First-principles data

Formula; Space group; Case; Functional; Remark; Highest phonon wavenumber at q = 0 (without LO–TO splitting) [cm^-1]; expt.
C2 Ge7 Pb3; Cm; -; PET-OMAD-S (machine-learned potential); without LO-TO splitting; 726; -
Mg1 O1; Fm-3m; (001) biaxial strain, ε∥ = -2.4%, ε⊥ = 0; DFT-PBE; without LO-TO splitting; 445; unstrained Mg1 O1 (rocksalt, Fm-3m): highest zone-centre phonon 396 cm⁻¹ (single crystal, 300 K, infrared spectroscopic ellipsometry)
Co2 Ni1 Si6; I4/mmm; ε_[100] = -2%, uniaxial; MACE-MPA-0 (machine-learned potential); without LO-TO splitting; 366; -
F6 In1 Li1 Tl2; Fm-3m; +2% uniaxial deformation along [001], cell otherwise fixed; DFT-PBE; without LO-TO splitting; 445; -